DFT results

At the DFT-PBEsol level, a 2D sheet of molybdenum rhenium selenide (MoReSe₄) (-0.8% in-plane uniaxial strain perpendicular to the shortest lattice vector) shows a density of states within about 0.2 eV of the Fermi energy of 0.477 states/eV per atom.
At the PET-MAD-S 1.6 (machine-learned potential) level, WMo3N4 [C2/m] (+1.2% biaxial strain in the (100) plane) shows a volume of 10.1 Å³/atom.
At the DFT (r2SCAN) level, scandium manganese silicide (ScMnSi) [P6̄2m] (ferromagnetic) shows a density of states within about 0.4 eV of the Fermi energy of 0.624 states/eV per atom, a spin polarization P close to the Fermi level of -26.67 % and a largest local spin magnetic moment μ_spin of 3.096 μ_B.
According to PET-MAD-S 1.6 (machine-learned potential), Mo₃Si₅C₈ [P3m1] has a frequency of the lowest Γ-point optical mode (negative values denote imaginary frequencies) of 60.25 cm-1.
At the DFT-PBEsol level, TaMoS3Te [P3m1] shows a density of states within about 0.2 eV of the Fermi energy of 0.527 states/eV per atom.
At the PET-OMat-S (machine-learned potential) level, In₃P₂Sb [P3m1] (remark: without LO-TO splitting) shows a highest Γ-point phonon frequency of 295 cm-1. Measurements on In3P2Sb (alloy, F-43m) find a highest zone-centre phonon of 295 cm⁻¹ (film, room-temperature Raman scattering).
According to DFT-PBE, barium strontium ruthenium oxide (BaSrRu₂O₆) [Amm2] (ε_biax = +1.5% in the (100) plane) has a net magnetic moment μ of 0.14 μ_B/atom.
According to DFT (r2SCAN), Sr2HfZrO6 [P21/c] (+0.8% biaxial strain in the (001) plane) has an a-axis lattice constant of 8.253 Å, a length of lattice vector b of 5.827 Å, a lattice constant c of 5.775 Å, a theoretical density of 6.469 g/cm³, a mean nearest-neighbour (NN) spacing of 2.180 Å and a shortest Zr nearest-neighbour distance of 2.096 Å.